Simulation summary

## ThMgI<sub>2</sub>Br<sub>4</sub> in C2/m, No. 12
SevenNet-l3i5+D3(BJ) (machine-learned potential) results
cell volume per atom: 37 A^3/atom

## Nb<sub>2</sub>Hf<sub>2</sub>CN<sub>3</sub> in P-3m1, No. 164
r2SCAN+rVV10 results
cell volume per atom: 11 A^3/atom

## Al<sub>2</sub>Au<sub>3</sub> in I4/mmm, No. 139
DFT (LDA) results
cell volume per atom: 16 A^3/atom

## VZr<sub>2</sub>C in P-6m2, No. 187
SevenNet-0 (machine-learned potential) results
cell volume per atom: 16 A^3/atom

## Ca2SbAu in I4/mmm
MACE-MPA-0 (machine-learned potential) results
cell volume per atom: 27 A^3/atom

## Y3ScO in Pm-3m
MACE-MPA-0 (machine-learned potential) results
cell volume per atom: 23 A^3/atom

## CdLiAgO<sub>2</sub> in C2/m, No. 12
MACE-MPA-0+D3(BJ) (machine-learned potential) results
cell volume per atom: 13 A^3/atom

## HfTiAg in P4/nmm
DFT-HSE06 results
cell volume per atom: 19 A^3/atom

## SrRa<sub>3</sub>Se<sub>4</sub> in Cmmm, No. 65
DFT (LDA) results
cell volume per atom: 35 A^3/atom

## HgAg<sub>2</sub>GeSe<sub>4</sub> in I-42m, No. 121
DFT-PBEsol results
cell volume per atom: 22 A^3/atom

## tungstenite (tungsten(IV) sulfide) in P6<sub>3</sub>/mmc, No. 194
r2SCAN+rVV10 results
cell volume per atom: 18 A^3/atom
lab value: volume = 17.68 Å³/atom (diffraction)

## W<sub>5</sub>V<sub>3</sub> in Im-3m, No. 229, -0.75% biaxial strain in the (110) plane
DFT-PBEsol results
cell volume per atom: 14 A^3/atom

## GaCuGe<sub>2</sub>O<sub>6</sub> in R3, No. 146
DFT-r2SCAN results
cell volume per atom: 10 A^3/atom

## wurtzite ZnS in P63mc, +2.25% uniaxial strain along [1-100]
DFT-PBEsol results
cell volume per atom: 19 A^3/atom
lab value: unstrained ZnS (P63mc): volume = 19.81 Å³/atom (diffraction)

## AgLiCl<sub>2</sub> in P-4m2, No. 115
PET-MAD-S 1.6 (machine-learned potential) results
cell volume per atom: 23 A^3/atom

## zinc-blende aluminium arsenide
GFN1-xTB (tight binding) results
cell volume per atom: 22 A^3/atom
lab value: volume = 22.67 Å³/atom (diffraction)

## CdZn4S2Te3 in R3m
MACE-MPA-0+D3(BJ) (machine-learned potential) results
cell volume per atom: 26 A^3/atom

## InRu<sub>2</sub>Ta in Fm-3m, No. 225
DFT-r2SCAN results
cell volume per atom: 16 A^3/atom

## Al<sub>2</sub>AgCuCo<sub>4</sub> in Cmmm, No. 65, +4.5% biaxial strain in the (001) plane
EAM (force field) results
cell volume per atom: 14 A^3/atom

## tetragonal iron hemiboride
HSEsol results
cell volume per atom: 9 A^3/atom
lab value: volume = 9.24 Å³/atom (diffraction)

## TiZrNSe in R3m, No. 160
rMS-RPBEl results
cell volume per atom: 15 A^3/atom

## ordered AlP<sub>0.25</sub>As<sub>0.75</sub> in Amm2, No. 38
LAK results
cell volume per atom: 23 A^3/atom

## Ba2SnPbO6 in C2/m
DFT-PBEsol results
cell volume per atom: 15 A^3/atom

## Sn<sub>2</sub>ZrS<sub>2</sub>Se<sub>4</sub> in P3m1, No. 156
r2SCAN+D3(BJ) results
cell volume per atom: 25 A^3/atom